Calculated properties

* Ge₅TeSe₄ (R3m, no. 160), (112̄0) facet: r2SCAN+rVV10 ionization potential 5.0 eV
* IrLi₂O₃ (P1̄, no. 2): r2SCAN bulk modulus 129 GPa [experiment: IrLi2O3 (C2/m): bulk modulus = 106 GPa (single crystal, synchrotron single-crystal XRD to 3.8 GPa)]
* Nb₂₄InLa₇O₇₂ (Cm, no. 8): HSE06 calculated band gap 3.4 eV
* SnMg₂GeN₄ (Pc, no. 7): HSE06 calculated least direct gap 3.10 eV, calculated band gap with spin-orbit coupling 3.10 eV, density 4.82 g/cm³, energy above competing phases 6 meV/atom
* Sn₃KTe₄ (Cmmm, no. 65), (201) facet: r2SCAN+rVV10 surface energy 0.3 J/m²
* GaAs: optB86b-vdW density 5.18 g/cm³, energy above competing phases -329 meV/atom [experiment: density = 5.32 g/cm³ (zincblende, 300 K)]
* NiZr4O3(PO4)(P2O7)3 (P1): r2SCAN energy of formation -2.6 eV per atom
* CaCTeO₅ (Pbca, no. 61): r2SCAN+rVV10 shear modulus 34 GPa, Young's modulus 88 GPa
* In₂PtSr (Cmcm, no. 63): r2SCAN+rVV10 bulk modulus 64 GPa
* Nb2Ni7 (C2/m), (010) surface, no spin: r2SCAN surface energy 2.6 J/m²
* Zr₄Sc₃N₈ (C2/m, no. 12): r2SCAN net moment 0.0 μB per atom
* rock-salt ThS: r2SCAN density 9.36 g/cm³, energy above competing phases -126 meV/atom, cohesive energy 6.49 eV/atom, states at Fermi level 0.63 per eV per atom [experiment: density = 9.56 g/cm³ (given as specific gravity), cohesive energy = 6.55 eV per atom (heat of atomization)]
* In26IrN27 (F-43m): r2SCANh density 7.08 g/cm³, energy above competing phases 99 meV/atom
* ZnNi₆Fe₃ (P2₁/m, no. 11): r2SCAN shear modulus 84 GPa, Young's modulus 220 GPa
* Fe₂NaAs₂ (I4/mmm, no. 139): r2SCAN net moment 0.0 μB per atom
* Zn₂TeSe (P4̄m2, no. 115), point defect Liᵢ: r2SCAN+rVV10 volume that one added Li atom takes up 13.7 Å³, change of the cell's net moment with one Li atom added 0.00 μB
* 2H-VSe₂: r2SCAN+rVV10 net moment 0.0 μB per atom
* HfMgO₃ (R3̄, no. 148): r2SCAN density 7.27 g/cm³, energy above competing phases 56 meV/atom, cohesive energy 6.73 eV/atom
* Bi₂Pb₂Se₅ (P3̄m1, no. 164): r2SCAN electronic permittivity by r2SCAN 16.42
* orthorhombic perovskite InLaO₃: r2SCAN volume 14 Å³ per atom [experiment: volume = 13.97 Å³/atom (295 K, diffraction)]
* Ho₂TeS₂ (Immm, no. 71), point defect V(S)⁰: r2SCAN (remark: 4f moments left out) change of the net moment by a vacancy 0.00 μB
* CaZr2Ir2 (P4/mbm): r2SCAN net moment 0.0 μB per atom
* AlZnAsSe (I2₁2₁2₁, no. 24): HSE06 calculated least direct gap 2.27 eV, density 4.42 g/cm³
* Pt₂V₄CN (P3̄m1, no. 164): r2SCAN (remark: the magnetic order is undecided) net moment 0.0 μB per atom